First-principles data

crystal, space group, method, result, observed
O1 Se1 Th1, "P4/nmm, #129", PBE0, a 4.018 angstrom; c-axis lattice parameter 7.055 angstrom, "a = 4.038, c = 7.019 Å (PbFCl type, X-ray diffraction)"
monoclinic TlGaSe2, C2/c, vdW-DF2, a 11.318 angstrom; b lattice parameter 11.287 angstrom; c-axis lattice parameter 16.355 angstrom; interaxial angle β 100.34 degrees, "a = 10.772, b = 10.771, c = 15.636 Å (monoclinic layered, literature crystal structure, on the paper's own axes)"
Cs2 Ge3 Te8 Zn1, "P212121, #19", r2SCAN0, a 8.228 angstrom; b lattice parameter 13.747 angstrom; c-axis lattice parameter 18.941 angstrom, "a = 8.134, b = 13.114, c = 18.826 Å (293 K, diffraction, on the paper's own axes)"
B5 Ba1 K1 O9, "P21/c, #14", RPBE, a 6.817 angstrom; b lattice parameter 14.962 angstrom; c-axis lattice parameter 8.853 angstrom; interaxial angle β 104.17 degrees, -
Eu2 O6 S1, "C2/c, #15", PBE0, a 13.820 angstrom; b lattice parameter 4.178 angstrom; c-axis lattice parameter 8.110 angstrom; interaxial angle β 107.45 degrees, -
paraelectric SbSI, -, HSE06, a 9.005 angstrom; b lattice parameter 4.085 angstrom; c-axis lattice parameter 10.503 angstrom, "a = 8.533, b = 4.104, c = 10.142 Å (powder, 300 K, synchrotron XRD, on the paper's own axes)"
diopside (CaMgSi2O6), C2/c, rev-vdW-DF2, a 9.800 angstrom; b lattice parameter 8.917 angstrom; c-axis lattice parameter 5.276 angstrom; interaxial angle β 105.69 degrees, "a = 9.743, b = 8.923, c = 5.251 Å (on the paper's own axes)"
NaAsS2, P21/c, AM05, a 5.960 angstrom; b lattice parameter 11.650 angstrom; c-axis lattice parameter 5.562 angstrom; interaxial angle β 89.55 degrees, -